YAuSi [P63mc]
functional: DFT-r2SCAN
volume: 21 Å^3/atom
lab value: volume = 20.03 Å³/atom (diffraction)

Sn2GeSi9 [P1]
functional: DFT-r2SCAN
a-axis length: 3.984 Å
cell parameter along the b axis: 6.926 Å
unit cell dimension c: 10.55 Å

YCuOSe(100) slab [P4/nmm, tetragonal], 9.6 Å thick film
functional: DFT-HSE06
ionization potential: 4.2 eV

Ni$_5$Al$_3$(100) slab [Pbam, orthorhombic], 12.4 Å thick film
functional: r²SCAN+rVV10
electronic DOS in a window of about ±0.2 eV centered on the Fermi energy: 0.507 states/eV per atom

Ti3Co2Cu3 [P-62m], (10-10) surface, 16.8 Å film
functional: DFT-HSE06
E$_{vac}$ − E$_F$: 3.9 eV

L12 Fe$_3$Ge
functional: PBEsol+DMFT
largest local d moment surviving at long times in the paramagnet: 1.759 μ_B
maximum instantaneous local moment of a d shell: 2.312 μ_B

BaSr, (001) film, about 10 Å thick
functional: PBEsol+SOC
electronic DOS in a window of about ±0.2 eV centered on the Fermi energy: 1.463 states/eV per atom

TaMo [P4/nmm, tetragonal]
functional: DFT-r2SCAN
electronic DOS in a window of about ±0.4 eV centered on the Fermi energy: 0.683 states/eV per atom

Sr$_3$In$_2$As$_4$(110) slab [C2/m, monoclinic], 12.1 Å thick film
functional: DFT-PBEsol
CBM depth below vacuum: 2.9 eV

In3AlP2Sb2 [Fmm2], neutral Al interstitial, 32-atom cell, from the pure elements
functional: DFT-PBEsol
defect formation energy: 1.7 eV

HfVO$_4$(100) slab [Pmmm, orthorhombic], 7.7 Å thick film
functional: DFT-r2SCAN
calculated E$_g$: 0.0 eV

Y4Se3S [Pm-3m], Bi substituting for Y (next to 6 Se), 1 in 16
functional: LAK
remark: doubtful: the average over energy may be far from the value at the Fermi level itself, and can even change the other way
electronic DOS in a window of about ±0.4 eV centered on the Fermi energy: 0.456 states/eV per atom

ZrTi$_2$Nb$_3$Ni$_9$ [P1, triclinic]
functional: DFT-PBEsol
volume: 13 Å^3/atom

MgHgZn2Te4 [P3m1]
functional: DFT-r2SCAN
volume: 32 Å^3/atom

HfZr$_2$S$_6$ [R$\bar{3}$, rhombohedral], 2D form, layer count 2
functional: vdW-DF3-opt2
CBM depth below vacuum: 5.5 eV

AuCu$_6$Ga [P$\bar{6}$m2, hexagonal]
functional: DFT-r2SCAN
electronic DOS in a window of about ±0.4 eV centered on the Fermi energy: 0.260 states/eV per atom

Zr$_5$Ge$_4$ [P6$_3$/mcm, hexagonal]
functional: DFT-HSE06
electronic DOS in a window of about ±0.4 eV centered on the Fermi energy: 0.388 states/eV per atom

Nb$_2$Mo(001) slab [I4/mmm, tetragonal], 9.7 Å thick film
functional: DFT-r2SCAN
electronic DOS in a window of about ±0.2 eV centered on the Fermi energy: 1.063 states/eV per atom

RuCo$_4$Ni$_2$ [I4mm, tetragonal]
functional: rVV10
electronic DOS in a window of about ±0.2 eV centered on the Fermi energy: 1.316 states/eV per atom
spin polarization P close to the Fermi level: -43.03 %
largest local magnetic moment (spin contribution): 1.655 μ_B

Li$_5$Y$_3$ [Amm2, orthorhombic]
functional: DFT-HSE06
remark: doubtful: the cell and its end members may not have kept one structure
mixing energy relative to Li and Y in the P63/mmc structure: 170.7 meV atom⁻¹

ordered Ba$_{1.5}$Sr$_{0.5}$Si$_3$ [Amm2, orthorhombic]
functional: DFT-PBEsol
heat of formation: -0.5 eV atom⁻¹

AgCd$_2$GaSe$_4$ [Pm, monoclinic], Si$_{Ga}$ center, substitution level 1/4
functional: DFT-HSE06
calculated highest occupied to lowest unoccupied eigenvalue gap: 0.000 eV

Nb2TaMo2W4 [C2/m]
functional: DFT-HSE06
remark: doubtful: it includes the strain energy of another functional's geometry
ΔH$_{mix}$ relative to Nb$_2$TaW$_6$ (C2/m) and Nb$_2$TaMo$_6$ (C2/m): -1.069 meV atom⁻¹

MnIn [P4/mmm]
functional: DFT-HSE06
calculated E$_g$: 0.0 eV

HfIrGe [P6$_3$mc, hexagonal]
functional: DFT (LDA)
electronic DOS in a window of about ±0.4 eV centered on the Fermi energy: 0.594 states/eV per atom

TaSn4S6Se4 [P3m1], As substituting for S (site 6 of 6), 1 in 18
functional: rVV10
energy of substitution: 1.7 eV

AgAlSiO$_4$ [I$\bar{4}$, tetragonal], Sn$_{Al}$ center, substitution level 1/5
functional: DSH
calculated width of the largest electronic gap close to E$_F$: 3.189 eV
calculated highest occupied to lowest unoccupied eigenvalue gap: 1.841 eV
total spin magnetic moment of the cell: 1 μ_B
largest local magnetic moment (spin contribution): 0.283 μ_B

Ni$_6$SnTe$_2$ [I4mm, tetragonal]
functional: DFT-PBEsol
volume: 15 Å^3/atom

VOF(001) slab [P4$_1$2$_1$2, tetragonal], 7.6 Å thick film
functional: DFT-PBEsol
γ$_{surf}$: 1.3 J m-2

L12 VIr$_3$(311) slab, 3.4 Å thick film
functional: DFT-PBEsol
γ$_{surf}$: 3.5 J m-2

trirutile Ta$_2$VO$_6$(100) slab, 7.1 Å thick film
functional: r²SCAN+rVV10
remark: not the ground state
γ$_{surf}$: 1.6 J m-2

ordered GeS$_{0.5}$Te$_{0.5}$(110) slab [P2$_1$/m, monoclinic], 16.4 Å thick film
functional: DFT (LDA)
ionization potential: 5.1 eV